According to GGA-PBE, LaAlO3 [I4/mcm] has a cell parameter a of 5.387 Å and a c of 7.672 Å.
According to GGA-PBE, CsCl-type ScRu has a cell parameter a of 3.211 Å, a ρ of 7.324 g/cc, an avg. NN distance rNN of 2.781 Å and a minimum nearest-neighbour distance of 2.781 Å. In the lab, it shows a = 3.203 Å (experimental lattice constant quoted from earlier work) and a density of 7.4 g/cm³ (B2).
At the PBE+D3(BJ) level, Au_Pt in PtTe [R-3m] (1 in 14) shows a cell parameter a of 3.976 Å, a c of 19.67 Å, an average distance from the dopant site to its 6 nearest neighbors of 2.724 Å and a change in average atomic volume of 0.444 %.
At the GGA-PBE level, Zn_In (site 2 of 2) in InGaAlN3 [Cm] (1 in 4) shows a cell parameter a of 16.99 Å, a unit-cell parameter b of 3.247 Å, a c of 5.729 Å, an average distance from the dopant site to its 4 nearest neighbors of 2.030 Å and a change in average atomic volume of -2.443 %.